Calculated properties

We ran r2SCANh on Bi1 Br1 Hf1 O3 in No. 129 and found that its calculated VBM–CBM gap is 3.79 eV. When Cu1 K2 S4 Ta1 in No. 70 is calculated with DFT-HSE06, the calculated VBM–CBM gap is 3.39 eV. We ran DFT-HSE06 on I6 Rb2 Tc1 in No. 225 and found that its calculated VBM–CBM gap is 1.68 eV. When Ni1 S2 Zr1 in No. 10 is calculated with DFT-HSE06, the calculated VBM–CBM gap is 0.00 eV. When Cs2 S3 Se2 Sn2 in No. 15 is calculated with DFT-HSE06, the calculated VBM–CBM gap is 2.12 eV. We ran r2SCAN+U on Mo3 O8 in No. 65 and found that its calculated VBM–CBM gap is 0.00 eV. When Ag2 S1 Se2 Te1 in No. 9 is calculated with HSEsol, the calculated VBM–CBM gap is 1.73 eV. When Mn1 Nd1 Sb2 in No. 129 is calculated with DFT-r2SCAN (remark: 4f levels left out), the calculated VBM–CBM gap is 0.00 eV. Measurements on Nb5 Sb4 (I4/m) find a band gap of 0 eV (a metal, no gap). When Nb5 Sb4 in No. 87 is calculated with DFT-r2SCAN, the calculated VBM–CBM gap is 0.00 eV. When C2 Cr1 O4 in No. 12 is calculated with r2SCAN+U, the calculated VBM–CBM gap is 2.15 eV. Experimentally, Ag2 Ba1 Ge1 S4 (I-42m) has a band gap of 2.02 eV (powder, UV-Vis-NIR diffuse reflectance). When Ag2 Ba1 Ge1 S4 in No. 121 is calculated with an optimally tuned hybrid with spin-orbit coupling, the calculated VBM–CBM gap is 2.06 eV. When Ga1 Ni1 Rh1 Zn1 in No. 216 is calculated with DFT-r2SCAN, the calculated VBM–CBM gap is 0.00 eV. When Ac4 Mn3 Ni1 O12 in No. 148 is calculated with DFT-HSE06, the calculated VBM–CBM gap is 1.44 eV. When Br1 Cl2 Ir1 in No. 12 is calculated with DFT-HSE06, the calculated VBM–CBM gap is 2.96 eV. When Co1 P1 S1 (pyrite-type derivative, tetragonal) is measured, the band gap is 0.4 eV (298 K). We ran DFT-HSE06 on Co1 P1 S1 in No. 29 and found that its calculated VBM–CBM gap is 2.13 eV. We ran r2SCAN+D4 on Cu1 F2 in No. 141 and found that its calculated VBM–CBM gap is 1.16 eV.